DFT results

BF4H3O in P-1, at 1.5 GPa by r2SCAN+D3(BJ) -> b-axis lattice constant 5.880 angstrom, lattice parameter c 6.099 angstrom, theoretical density 2.370 g/cm3, average nearest-neighbour interatomic distance 1.217 angstrom, shortest F–neighbor distance in the first coordination shell 1.371 angstrom, longest center-to-vertex distance in the F coordination polyhedron 1.606 angstrom [experimental value: BF4H3O (P-1): a = 4.758, b = 6.047, c = 6.352 Å (on the paper's own axes)]
Fe3Si2W in P4/mmm, +1.5% uniaxial strain along [100] by GGA-PBEsol (remark: without LO-TO splitting) -> highest-frequency Γ mode without LO–TO splitting 453 cm-1
S2Sn in R-3m, +1.5% uniaxial strain along [1-100] by rVV10 (remark: without LO-TO splitting) -> highest-frequency Γ mode without LO–TO splitting 326 cm-1 [experimental value: unstrained S2Sn (P-3m1): highest zone-centre phonon = 339 cm⁻¹ (single crystal, room-temperature far-infrared reflectivity)]
CdHg2S6Zn3 in P3m1 by PBEsol+U -> hole effective mass mh* harmonically averaged over directions 0.225 m0
BiORbTe in R3m by GGA-PBEsol (remark: doubtful) -> long-wavelength index of refraction (isotropic average) 3.203
FeNi2Ge in Fm-3m by r²SCAN -> near-Fermi-level density of states (DOS, window half-width ≈ 0.2 eV) 0.571 states/eV per atom, average Fermi velocity 4.539 10⁵ m/s, spin polarization around the Fermi energy -29.27 %, largest on-site spin moment 3.090 μ_B
rhombohedral alite (Ca3O5Si), -1.2% biaxial strain in the (10-10) plane by HSE -> calculated minimum direct band gap 4.811 eV
YZn2Zr in Fm-3m by SevenNet-l3i5 (machine-learned potential) -> lowest q = 0 optical phonon frequency ν_opt (minus sign if imaginary) 123.7 cm-1
Ta5V in Cmmm by HSE -> lowest q = 0 optical phonon frequency ν_opt (minus sign if imaginary) 77.09 cm-1
SiSe2 in P3221 by N12-SX -> calculated minimum direct band gap 2.772 eV
AsMg2Pt3 in R-3m by HSE -> heat of formation -0.76 eV per atom
BiTi2 in I4/mmm by HSE -> heat of formation -0.19 eV per atom